[PBE+D3(BJ)] CGa2S (No. 160), (11-20) surface, 3.5 Å film: conduction band minimum below the vacuum level = 3.92 eV
[PBEsol] Al3Ni2 (No. 166), (0001) surface, 9.9 Å film: electronic density of states near the Fermi level (within about 0.2 eV) = 0.464 states/eV per atom
[LDA] InPN2 (P3m1), sheet, 3 layers (remark: doubtful): E_vac − E_F = 4.49 eV
[PET-OMAD-S+D3(BJ) (machine-learned potential)] Na6O5Pb (No. 107): volume = 13.4 Å^3/atom; vs measured: volume 13.72 Å³/atom (diffraction)
[PBEsol] beta-GaN: a-axis length = 4.496 Å, volumetric mass density = 6.117 g/cm³, mean NN distance = 1.947 Å, mean Ga–neighbor distance (4 nearest neighbors) = 1.947 Å; vs measured: a = 4.5 Å (zincblende, 298 K), density 6.095 g/cm³ (zincblende)
[rVV10] FeMnP2Te6 (No. 146), two-dimensional (2D) nanosheet, 2 layers: Fermi-level density of states = 0.610 states/eV per atom, spin polarisation near the Fermi level = -47.81 %, largest local spin magnetic moment μ_spin = 3.005 μ_B
[PBE+D3(BJ)] Hf2TiS3Se3 (P3m1): a-axis length = 3.593 Å, lattice constant c = 17.54 Å
[optB86b-vdW] SiGe (Cm), neutral Ge vacancy (site 5 of 6), 36-atom cell, Ge-rich (remark: doubtful: it includes the strain energy of another functional's geometry): formation enthalpy = 3.02 eV